Calculated properties

Ga7AsSb6 (space group No. 160)
functional: PET-OMat-S (machine-learned potential)
volume: 29 Å³ per atom

BaSrRu2O6 (space group No. 38), +1% axial strain in the [100] direction
functional: SevenNet-0 (machine-learned potential)
energy relative to the unstrained cell: 0.661 meV/atom
uniaxial stress, positive in tension: 1.584 GPa

Al2TaNbO8 (space group Immm)
functional: r²SCAN
theoretical band gap: 2.0 eV

Ge2Si (space group Imm2)
functional: HSE06
theoretical smallest direct gap: 1.696 eV

Co2OS (space group No. 187), under 5 GPa
functional: PET-OMat-S (machine-learned potential)
lowest optical phonon at the zone centre (negative if imaginary): 127.8 cm⁻¹

MgZnO2 (space group No. 31), -2.4% axial strain in the [001] direction
functional: HSE06
theoretical smallest direct gap: 3.400 eV
expt.: MgZnO2 (alloy, P63mc): band gap 4.5 eV (film)

ZrSiC2 (space group P63mc)
functional: GGA-PBEsol
remark: doubtful
static permittivity: 26

HfGe2Si3N8 (space group No. 5)
functional: GGA-PBEsol
elastic Debye temperature: 605.2 K

AlGa2P3 (space group Imm2)
functional: HSE06@PBE
theoretical smallest direct gap: 2.687 eV

W3MoO12 (space group No. 107), under 12 GPa
functional: GGA-PBEsol
remark: doubtful
hole mass (harmonic mean over directions): 1.603 m_e

rocksalt lead sulfide, under 2 GPa
functional: GGA-PBEsol
volume: 25 Å³ per atom
expt.: PbS (Fm-3m) at ambient pressure: volume 26.15 Å³/atom (diffraction)

MgMn6Ga6 (space group No. 191)
functional: GGA-PBEsol
remark: doubtful
volume: 14 Å³ per atom

mercury (Hg) (space group No. 191), +1.6% axial strain in the [0001] direction
functional: r2SCAN+D3(BJ)
remark: doubtful
density of states within about 0.2 eV of the Fermi level: 0.155 states/eV per atom

Mg2GeSiN4 (space group No. 7), -1% axial strain in the [100] direction
functional: LDA
mean electron mass: 0.32 electron masses

NaMg4Sc (space group No. 216), +2.4% [111] uniaxial strain, lateral dimensions fixed
functional: GGA-PBEsol
theoretical band gap: 0.0 eV

Pb2SSe (space group No. 166), sheared by +4.5% between the [1-100] and [0001] axes
functional: GGA-PBE
energy relative to the unstrained cell: 7.812 meV/atom
shear stress: 1.974 GPa

MnNi2Al (space group Fm-3m), +1.5% uniaxial strain along [001]
functional: GGA-PBEsol
net moment: 1.0 μB per atom

TiSi3C4 (space group P3m1), -4.5% uniaxial strain along [11-20]
functional: GFN1-xTB (tight binding)
volume: 11 Å³ per atom

K5PS4Cl2 (space group No. 38)
functional: GGA-PBE
energy of formation: -1.3 eV per atom

purple gold (AuAl2), +1% axial strain in the [111] direction
functional: LDA
volume: 18 Å³ per atom
expt.: unstrained AuAl2 (Fm-3m): volume 18.00 Å³/atom (diffraction)

c-hafnium oxide
functional: GGA-PBE
energy relative to the Pca21 structure: 61.71 meV/atom

HfZrTiN3 (space group No. 15)
functional: r²SCAN
volume: 11 Å³ per atom

tin dioxide (SnO2) (space group No. 180)
functional: PET-OMat-S (machine-learned potential)
lowest optical phonon at the zone centre (negative if imaginary): -134.5 cm⁻¹

TiPS3, sheet
functional: GGA-PBEsol
remark: doubtful
density of states at the Fermi level: 0.603 states/eV per atom
spin polarisation near the Fermi level: 42.85 %
largest spin moment on one atom: 0.416 μB

AuTeI (space group P21/c), -1.5% biaxial strain in the (010) plane
functional: SevenNet-l3i5+D3(BJ) (machine-learned potential)
remark: doubtful: it relaxed to a cell whose proportions differ from the given one's by over 8%
energy relative to the unstrained cell: 1.403 meV/atom
mean in-plane stress, positive in tension: -0.515 GPa

ZrSeTe (space group P3m1)
functional: PET-OMat-S (machine-learned potential)
remark: doubtful: it includes the strain energy of another functional's geometry
energy of formation: -1.1 eV per atom

InGaAlP3 (space group No. 156)
functional: GGA-PBEsol
elastic constant C13: 42.09 GPa
elastic constant C33: 156.8 GPa
elastic constant C44: 36.94 GPa
Poisson's ratio (Hill average): 0.271
Vickers hardness (empirical estimate): 6.353 GPa
longitudinal speed of sound in a polycrystal: 5.906 km/s

TaNbO5 (space group No. 12), -1.2% axial strain in the [010] direction
functional: GGA-PBEsol
volume: 14 Å³ per atom

AgAu3Cu2Sn2 (space group No. 6), (001)-plane biaxial strain: -3%
functional: GGA-PBE
density of states within about 0.2 eV of the Fermi level: 0.322 states/eV per atom
energy relative to the unstrained cell: 10.62 meV/atom
mean in-plane stress, positive in tension: -2.996 GPa

Tl2InI3 (space group No. 65), under 4.5 GPa
functional: GGA-PBEsol
volume: 31 Å³ per atom

half-Heusler ThPtSn
functional: GGA-PBEsol
mean electron mass: 0.31 electron masses

VPt2Si3 (space group No. 26), (001)-plane biaxial strain: -2.4%
functional: r²SCAN
volume: 14 Å³ per atom